* C3 Hf4 N1(112̄0) (No. 166), 8.2 Å thick: DFT-LDA density of states within about 0.2 eV of the Fermi energy 0.291 states/eV per atom
* Cd1 Pb1 S1 Te1 (No. 160), arsenic dopant on a sulfur site (AsS), with 25% arsenic: GGA-PBE lattice parameter a 4.265 Å, c-axis lattice parameter 21.16 Å, average distance from the dopant site to its 6 nearest neighbors 2.925 Å, volumetric strain based on volume per atom 0.392 %
* Hf2 O8 Si1 Sn1 (No. 3): RPBE (remark: doubtful: it includes the strain energy of another functional's geometry) formation energy per atom -2.49 eV/atom
* Al3P2As (P3m1), (11-20) surface, 7.8 Å film: DFT-LDA (remark: doubtful: it includes the strain energy of another functional's geometry) surface energy per unit area 0.99 J/m^2
* Al1 Cu1 Ga1 (No. 216): PET-OMat-S (machine-learned potential) compression modulus 85 GPa
* Al1 Ga1 Lu2 O6 (No. 146): r²SCAN atomic volume 10.6 Å3/atom
* Al1 Ga2 In1 Li4 O8 (No. 5): PBE+D3(BJ) (remark: doubtful: it includes the strain energy of another functional's geometry) alloy formation enthalpy from the C2221 parent compounds Li₂GaAlO₄ and Li₂GaInO₄ 9.313 meV per atom
* Co1 Pd3 (No. 221): LDA (VWN) (remark: doubtful) average electron speed at the Fermi level 2.167 10⁵ m/s
* Cd3 S2 Se1 (No. 164): PET-OMAD-S (machine-learned potential) atomic volume 20.6 Å3/atom
* Hf2CuAl3 (Cm): MACE-MPA-0 (machine-learned potential) atomic volume 16.9 Å3/atom
* As4 Ga3 In1 (No. 38), neutral arsenic vacancy defect (VAs) (next to 2 Ga and 2 In), 32-atom simulation cell, with respect to the elemental phases: r²SCAN energy of formation 2.46 eV
* Hf1 O9 Pb3 Sn1 Zr1 (No. 8): GGA-PBEsol highest Γ-point phonon frequency of the simulation cell 784.9 1/cm, alloy formation enthalpy from the Cm parent compounds Pb₃ZrSn₂O₉ and Pb₃ZrHf₂O₉ -4.760 meV per atom
* Ga2 Se1 Te1 (No. 156), nanosheet, 2 ML: PBE+D3(BJ) conduction band minimum below the vacuum level 3.92 eV
* face-centered cubic rhodium(110), 13.4 Å thick: GGA-PBEsol WF 4.78 eV; vs lab value: work function = 4.8 eV ((110) face)
* C1 Ge3 Si2 Sn2 (No. 6), antimony dopant on a tin site (SbSn) (next to 2 C), with 25% antimony: GGA-PBEsol lattice parameter a 5.492 Å, length of lattice vector b 4.017 Å, c-axis lattice parameter 7.753 Å, average distance from the dopant site to its 2 nearest neighbors 2.320 Å, volumetric strain based on volume per atom 0.649 %
* Al1 Cu1 Ti1 (No. 156): GGA-PBE lattice parameter a 2.779 Å, c-axis lattice parameter 6.745 Å, theoretical density 5.096 g cm⁻³, ⟨d_NN⟩ 2.695 Å, minimum interatomic distance 2.657 Å
* alpha-tin monosulfide, nanosheet, 2 ML: r2SCAN+rVV10 cleavage energy 0.52 J/m^2
* Al4 Ge1 O8 (No. 12): rigid-ion Morse (force field) (remark: without LO-TO splitting) maximum zone-center phonon frequency (no LO-TO splitting) 953 1/cm
* Cd1 S1 Se4 Zn4 (No. 44): HSE06@PBE calculated E_g (direct) 2.048 eV
* cristobalite-type BPO4 (I-4), neutral B interstitial, 30-atom cell, from the pure elements: GGA-PBE energy of formation 4.09 eV
* Al4 Ni3(001) (No. 12), 9.1 Å thick: GGA-PBE WF 4.44 eV
* Se1 Si1 Zn3 (No. 156): MACE-MPA-0 (machine-learned potential) (remark: doubtful: it includes the strain energy of another functional's geometry) formation energy per atom 0.01 eV/atom
* Mg1 O2 Zn1 (No. 166), neutral magnesium vacancy defect (VMg), biaxial ε_∥ = -1.6% in (0001) ({111} in cubic indices), 28 atoms/cell, μ_i from the pure elements: MACE-MPA-0 (machine-learned potential) energy of formation 6.01 eV
* Al1 Ga1 O3(112̄0) (No. 161), 4.9 Å thick: HSE06@PBE E_vac − E_VBM 8.13 eV